Simulation summary

According to DFT (PBEsol), La2ScAlO6 (space group R-3) has a calculated electronic band gap of 4.4 eV.
According to r2SCAN+rVV10, ordered Mg0.5Zn0.5I2 (space group P2/m) has a calculated electronic band gap of 2.4 eV.
At the PBE0@PBE level, ordered Ge0.5Si0.5O2 (space group C2221) shows a calculated electronic band gap of 7.1 eV.
According to DFT (PBEsol), the (11-20) GaCuSTe surface (space group R3m) (6.0 Å thick film) has a calculated electronic band gap of 0.3 eV.
At the HSE06@PBE level, the (100) ordered SnS0.5Se0.5 surface (space group Pmn21) (4.1 Å thick film) shows a calculated electronic band gap of 1.4 eV.
According to hybrid DFT (HSE06), Sc3PO7 (space group R3m) has a calculated electronic band gap of 6.8 eV.
According to LDA (VWN), a thin film exposing the (111) face of ordered Ca0.25Sr0.75 (slab thickness of about 14 Å) has a calculated electronic band gap of 0.0 eV.
At the PBE0@PBE level, Sb2SeTe2 (space group Cm) shows a calculated electronic band gap of 0.7 eV. Experiment gives Sb2SeTe2 (alloy, R-3m) a band gap of 0.42 eV (98 K, FTIR).
According to HSE06@PBE, monoclinic ZrO2 (space group P21/c) has a calculated electronic band gap of 5.6 eV. Measurements on it find a band gap of 5.5 eV.
At the hybrid DFT (HSE06) level, manganese platinum sulfide (MnPtS4) (space group P2/m) shows a calculated electronic band gap of 0.0 eV.
According to DFT (r2SCAN), In2AsP (space group P3m1) has a calculated electronic band gap of 0.5 eV.
According to PBE0, the (100) surface of Sr2GaSbO6 (space group I4/m) (11.0 Å film) has a calculated electronic band gap of 3.3 eV. Experimentally, bulk Sr2GaSbO6 (B-site ordered tetragonal double perovskite, I4/m) has a band gap of 3.83 eV (powder, 300 K, diffuse reflectance).
At the PBE0@PBE level, a two-dimensional structure of BiSnSbS4 (space group R3m) (1 layer thick) shows a calculated electronic band gap of 1.6 eV.
At the DFT (r2SCAN) level, the (11-20) ordered Ga0.4Al0.6As surface (space group Cm) (6.0 Å thick film) shows a calculated electronic band gap of 0.6 eV.
At the HSE06@PBE level, a sheet of alpha-Hg2MoO4 (space group C2/c) (2 layers) shows a calculated electronic band gap of 3.1 eV.
At the DFT (PBE) level, zinc lead tin phosphide (Zn3PbSn2P6) (space group P-4m2) (remark: doubtful: the gap is so narrow that the bands may be crossed or inverted) shows a calculated electronic band gap of 0.1 eV.